Calculated properties

## ScInSe2 (scandium indium selenide) (space group R3m), (11-20) facet, thickness t = 3.8 Å
HSE results
calculated minimum direct band gap: 2.659 eV

## PtTe2 (platinum telluride) (space group P63mc), sheet, 2-layer
HSE06+D3(BJ) results
remark: doubtful
calculated minimum direct band gap: 1.140 eV
experiment: PtTe2 (layered 1T, P-3m1): band gap 0.5 eV (monolayer, scanning tunneling spectroscopy)